Simulation summary

| Compound | Space group | Case | Method | Remark | Result | measured |
|---|---|---|---|---|---|---|
| LiLaRu₂O₆ | P4/mmm | pressure: 20 GPa | SCAN | - | density of electronic states g(E) within roughly 0.2 eV on either side of the Fermi level 0.229 states/eV per atom | - |
| RuCuBC | Amm2 | same cell size and shape as CoCuBC | DFT (LDA) | - | density of electronic states g(E) within roughly 0.2 eV on either side of the Fermi level 0.351 states/eV per atom; average Fermi velocity 4.017 10⁵ m/s | - |
| PdIn3 | Pm-3m | - | DFT-PBEsol | doubtful | density of electronic states g(E) within roughly 0.2 eV on either side of the Fermi level 0.344 states/eV per atom; average Fermi velocity 10.89 10⁵ m/s | - |
| Pt₃Fe | Cmmm | - | DFT-PBE | - | density of electronic states g(E) within roughly 0.2 eV on either side of the Fermi level 0.959 states/eV per atom; average Fermi velocity 3.851 10⁵ m/s; spin polarisation in the vicinity of the Fermi level -33.96 %; largest local spin magnetic moment μ_spin 3.167 μ_B | Pt3Fe (Pm-3m): ordered moment 3.3 μB (for Fe) |
| TiTaCAl | R3m | uniaxially strained by +3% along [112̄0] | DFT-PBE | - | density of electronic states g(E) within roughly 0.2 eV on either side of the Fermi level 0.366 states/eV per atom; average Fermi velocity 3.372 10⁵ m/s; energy relative to the unstrained structure 10.30 meV atom⁻¹; uniaxial stress σ (positive in tension) 7.239 GPa | - |
| ZnCu₂SnO₄ | P4mm | pressure: 4.5 GPa | DFT (LDA) | - | density of electronic states g(E) within roughly 0.2 eV on either side of the Fermi level 0.352 states/eV per atom | - |
| La₂NP | R3̄m | (0001) biaxial strain, ε = -1% | DFT-PBE | doubtful | density of electronic states g(E) within roughly 0.2 eV on either side of the Fermi level 0.126 states/eV per atom | - |
| RuCS | Pmn2₁ | - | DFT-PBEsol | - | density of electronic states g(E) within roughly 0.2 eV on either side of the Fermi level 0.212 states/eV per atom | - |
| A15 niobium-germanium | Pm3̄n | +2% biaxial (110) strain at constant perpendicular cell length | DFT-r2SCAN | - | density of electronic states g(E) within roughly 0.2 eV on either side of the Fermi level 1.236 states/eV per atom; energy relative to the unstrained structure 14.84 meV atom⁻¹; mean biaxial stress (tension positive) 7.174 GPa | - |
| nickel monoaluminide (NiAl) | R3̄m | initial structure: C2/m | AM05 | - | density of electronic states g(E) within roughly 0.2 eV on either side of the Fermi level 0.410 states/eV per atom; average Fermi velocity 6.105 10⁵ m/s; G_Hill 70.66 GPa; Young's modulus (Voigt–Reuss–Hill average) 184.7 GPa; c11 252.9 GPa; c12 108.2 GPa | NiAl (B2, Pm-3m): shear modulus 71.5 GPa (298 K), Young's modulus 206 GPa |
| Co | Im-3m | - | DFT-r2SCAN | - | density of electronic states g(E) within roughly 0.2 eV on either side of the Fermi level 0.955 states/eV per atom; average Fermi velocity 4.921 10⁵ m/s; spin polarisation in the vicinity of the Fermi level -71.85 %; largest local spin magnetic moment μ_spin 1.966 μ_B | Co (Im-3m): ordered moment 1.7 μB (film, for Co) |
| Co₂PtNi | Cmmm | - | DFT-PBEsol | - | density of electronic states g(E) within roughly 0.2 eV on either side of the Fermi level 1.114 states/eV per atom; average Fermi velocity 3.212 10⁵ m/s; spin polarisation in the vicinity of the Fermi level -66.86 %; largest local spin magnetic moment μ_spin 1.687 μ_B; free-carrier plasma energy averaged over all directions 6.288 eV; ρ × λ (directional average) 6.332 10⁻¹⁶ Ω m² | - |
| niobium nitride (NbN) | P6₃mc | - | rVV10 | - | density of electronic states g(E) within roughly 0.2 eV on either side of the Fermi level 0.295 states/eV per atom; average Fermi velocity 3.147 10⁵ m/s | - |
| HfAu | Pm3̄m | same cell size and shape as HfCu | DFT-PBEsol | - | density of electronic states g(E) within roughly 0.2 eV on either side of the Fermi level 1.008 states/eV per atom; average Fermi velocity 4.786 10⁵ m/s; c11 295.6 GPa; c12 311.9 GPa; c44 84.96 GPa | - |
| FeCo₂NiB₂ | Cm | (010) biaxial strain, ε = +2% | WC | doubtful: the average over energy may be far from the value at the Fermi level itself, and can even change the other way | density of electronic states g(E) within roughly 0.2 eV on either side of the Fermi level 1.105 states/eV per atom | - |
| Ag₂CuIn | Pmm2 | - | DFT-PBEsol | - | density of electronic states g(E) within roughly 0.2 eV on either side of the Fermi level 0.341 states/eV per atom | - |
| MnP-type platinum silicide | - | - | DFT-PBE | - | density of electronic states g(E) within roughly 0.2 eV on either side of the Fermi level 0.232 states/eV per atom | - |
| TaRu2Ag | Fm-3m | at 20 GPa | DFT-PBE | - | density of electronic states g(E) within roughly 0.2 eV on either side of the Fermi level 1.247 states/eV per atom; average Fermi velocity 3.191 10⁵ m/s | - |
| TiTaN2 | P3m1 | +0.8% biaxial strain in the (0001) plane | rSCAN | - | density of electronic states g(E) within roughly 0.2 eV on either side of the Fermi level 0.666 states/eV per atom; average Fermi velocity 2.861 10⁵ m/s | - |
| Ga₂NAs | P3m1 | - | DFT (LDA) | - | density of electronic states g(E) within roughly 0.2 eV on either side of the Fermi level 0.133 states/eV per atom | - |
| RuPdZn₂ | Pmm2 | (010) biaxial strain, ε = +0.5% | DFT (LDA) | - | density of electronic states g(E) within roughly 0.2 eV on either side of the Fermi level 0.720 states/eV per atom; average Fermi velocity 3.614 10⁵ m/s; energy relative to the unstrained structure 0.508 meV atom⁻¹; mean biaxial stress (tension positive) 1.391 GPa | - |
| HgBa₂CoO₄ | P4/mmm | uniaxially strained by +1.5% along [100] | DFT-PBE | - | density of electronic states g(E) within roughly 0.2 eV on either side of the Fermi level 0.367 states/eV per atom; spin polarisation in the vicinity of the Fermi level -51.46 %; largest local spin magnetic moment μ_spin 1.617 μ_B | - |
| HfTiGe2 | Amm2 | - | PBEsol+SOC | - | density of electronic states g(E) within roughly 0.2 eV on either side of the Fermi level 0.451 states/eV per atom; average Fermi velocity 3.907 10⁵ m/s | - |
| Hf₃VWC₅ | R3m | same cell size and shape as Ti₃VWC₅ | DFT-PBEsol | - | density of electronic states g(E) within roughly 0.2 eV on either side of the Fermi level 0.283 states/eV per atom | - |